First-principles data

trigonal Mn2Ni2SeSTe2 (P3m1), 1 + 1 superlattice / LDA / net magnetic moment 0.81 μB/atom
Al3SbAs2 (P3m1) / r²SCAN / mean electron effective mass 0.12 m_e
CoO2, two-dimensional (2D) nanosheet, two layers, parallel, O over Co / LDA+U / net magnetic moment 0.33 μB/atom
rhombohedral MoW3 (R-3m) / revTPSS (remark: doubtful: it includes the strain energy of another functional's geometry) / formation energy -0.01 eV/atom
ScTaRuFe (P4mm) / r²SCAN / density of states within about 0.4 eV of the Fermi level 0.344 states/eV per atom
orthorhombic CsLaZr2O6 (Amm2) / MACE-MPA-0+D3(BJ) (machine-learned potential) / volume 14.9 Å³/atom
SnSSe, two-dimensional (2D) nanosheet, two layers, turned 180°, Se over Se / PBE+D3(BJ) / lattice constant a 3.744 Å / mean distance to the nearest neighbour 2.639 Å / height between the outermost atoms 8.979 Å / spacing of the two layers' centres 5.902 Å
MoWO6 (P21/m), 2 + 2 superlattice / PET-MAD-S 1.6 (machine-learned potential) / bulk modulus 116 GPa
alpha-Ti (P63/mmc) / GGA-PBEsol (remark: doubtful: the average over energy may be far from the value at the Fermi level itself, and can even change the other way) / density of states within about 0.4 eV of the Fermi level 1.205 states/eV per atom
monoclinic PdPtGeSi (Pm), 2 + 2 superlattice / GGA-PBE / formation energy -0.52 eV/atom
orthorhombic Hf2PtAl (Pmmm) / MACE-MPA-0 (machine-learned potential) / bulk modulus 140 GPa
monoclinic FeCoPd2B4 (Pm) / LDA / formation energy -0.29 eV/atom
monoclinic AlVSe4 (P2/m) / LDA / density of states within about 0.4 eV of the Fermi level 0.532 states/eV per atom / largest spin moment on one atom 0.000 μB / spin polarisation near the Fermi level 15.80 %
WSeTe, two-dimensional (2D) nanosheet, two layers, turned 180°, Se over Te / rVV10 / lattice constant a 3.468 Å / mean distance to the nearest neighbour 2.645 Å / height between the outermost atoms 10.93 Å / spacing of the two layers' centres 7.400 Å
BiSbSeTe2, two-dimensional (2D) nanosheet / PBE+D3(BJ) / lattice constant a 4.217 Å / mean distance to the nearest neighbour 3.010 Å / height between the outermost atoms 7.180 Å
MoSSe, two-dimensional (2D) nanosheet, two layers, turned 180°, S over Mo / r²SCAN / computed band gap 0.94 eV
orthorhombic MnCrN2F2 (Cmmm), 1 + 1 superlattice / GGA-PBEsol / mean distance from Mn to its 6 nearest neighbours 2.083 Å
orthorhombic KLaTi2O6 (Pmm2) / SevenNet-0+D3(BJ) (machine-learned potential) / formation energy -3.18 eV/atom
ZrCl, two-dimensional (2D) nanosheet / LDA / work function 4.06 eV
vacancy-ordered double perovskite Cs2WCl6 (Fm-3m) / GGA-PBEsol / formation energy -1.45 eV/atom; vs experiment: formation enthalpy -1446 kJ/mol (298 K, combustion calorimetry)
tetragonal AgCuNiIn (P4/mmm), 2 + 2 superlattice / MACE-MPA-0 (machine-learned potential) / volume 15.3 Å³/atom
tetragonal Pb2Sn2Se2TeS (P4/mmm), 1 + 1 superlattice / GGA-PBEsol / elastic constant C44 12.25 GPa / Poisson's ratio (Hill average) 0.281 / longitudinal speed of sound in a polycrystal 3.532 km/s / transverse speed of sound in a polycrystal 1.948 km/s / elastic Debye temperature 212.7 K
trigonal FeNiSeTe (P3m1), 1 + 1 superlattice / RPBE (remark: doubtful: it includes the strain energy of another functional's geometry) / formation energy 0.00 eV/atom
orthorhombic PdFePtNi (Pmmm) / GGA-PBE / net magnetic moment 1.14 μB/atom
GeSe, two-dimensional (2D) nanosheet, two layers, turned 180°, Ge over a hollow / rev-vdW-DF2 / binding energy of the two layers 0.236 J/m²
PtSeTe, two-dimensional (2D) nanosheet / GGA-PBE (remark: doubtful: it includes the strain energy of another functional's geometry) / formation energy -0.36 eV/atom
tetragonal TiSe2 (I-42d) / LAK / computed band gap 1.35 eV; vs experiment: TiSe2 (1T, normal state (1x1x1), P-3m1): band gap 0.08 eV (300 K, ARPES)
monoclinic Co2Ir2NiCu3 (P2), 1 + 1 superlattice / r²SCAN / density of states within about 0.4 eV of the Fermi level 0.784 states/eV per atom / spin polarisation near the Fermi level -49.68 % / largest spin moment on one atom 2.142 μB
HfSTe, two-dimensional (2D) nanosheet, two layers, parallel, S over S / optB86b-vdW / density of states within about 0.2 eV of the Fermi level 0.223 states/eV per atom
LiSc (P4/mmm), 3 + 3 superlattice / LDA / density of states within about 0.4 eV of the Fermi level 1.129 states/eV per atom
hexagonal LaCeCu2Sn2 (P-6m2), 2 + 2 superlattice / GGA-PBEsol / density 7.702 g/cm³ / mean distance to the nearest neighbour 2.807 Å / lattice constant a 4.526 Å / lattice constant c 15.64 Å / mean distance from La to its 12 nearest neighbours 3.368 Å / mean distance from Ce to its 12 nearest neighbours 3.169 Å
orthorhombic FeSeS (P2_12_12), 2 + 2 superlattice / PET-OMat-S+D3(BJ) (machine-learned potential) / volume 14.7 Å³/atom